α-Pt2Si: calculated and measured properties

Density: calculated: LDA 15.42 g/cm³; r2SCAN 14.99 g/cm³; PBE 14.65 g/cm³; PBEsol 15.14 g/cm³; r2SCAN+rVV10 15.13 g/cm³ | expt.: 16.268 g/cm³ (X-ray)
Lattice constant a: calculated: revPBE+D3 3.921 Å; PBEsol 3.93 Å; r2SCANh 3.944 Å; vdW-DF2 4.063 Å; r2SCAN 3.943 Å; revTPSS 3.933 Å; PBE 3.968 Å; r2SCAN-L 3.965 Å; LAK 3.982 Å; PBE0 3.949 Å; r2SCAN+rVV10 3.936 Å; LDA 3.907 Å; OFR2 3.929 Å; HSE06 3.933 Å | expt.: 3.933 Å; 3.93 Å (tetragonal)
Formation energy: calculated: WC -0.68 eV/atom; the RPA on formation and cohesion (on r2SCAN's orbitals) -0.66 eV/atom; r2SCAN+rVV10 -0.751 eV/atom; r2SCAN -0.769 eV/atom; rev-vdW-DF2 -0.631 eV/atom; r2SCAN+D4 -0.774 eV/atom; revTPSS -0.693 eV/atom; HSE06 -0.851 eV/atom; r2SCAN-L -0.64 eV/atom; PBE -0.717 eV/atom; LDA -0.756 eV/atom; BEEF-vdW, with its ensemble's spread -0.663 eV/atom; PBEsol -0.75 eV/atom; rVV10 -0.618 eV/atom | expt.: -190 kJ/mol, or -0.64 eV/atom (formation enthalpy, 298.15 K, calorimetry)
Lattice constant c: calculated: PBEsol 5.943 Å; PBE+D3 5.922 Å; PBE0 5.886 Å; vdW-DF2 6.259 Å; AM05 5.919 Å; LDA 5.9 Å; r2SCAN-L 6.019 Å; optB88-vdW 6.045 Å; PBE 6.018 Å; vdW-DF-cx 5.954 Å; BEEF-vdW 6.027 Å; r2SCAN 5.961 Å; HSE06 5.899 Å; revTPSS 5.918 Å | expt.: 5.92 Å (ZrH2 type); 5.91 Å (tetragonal); 5.963 Å (diffraction)
Volume: calculated: PBE0 15.3 Å³/atom; vdW-DF3-opt2 15.59 Å³/atom; PBE 15.8 Å³/atom; PBEsol 15.3 Å³/atom; MS2 15.19 Å³/atom; OFR2 15.34 Å³/atom; PBE+D3 15.31 Å³/atom; vdW-DF 16.6 Å³/atom; PET-OMat-S (machine-learned potential) 15.74 Å³/atom; r2SCAN+SOC 15.41 Å³/atom; LDA 15.02 Å³/atom; BEEF-vdW 15.99 Å³/atom; vdW-DF-C09 15.59 Å³/atom; rMS-RPBEl 15.32 Å³/atom | expt.: 15.49 Å³/atom (diffraction)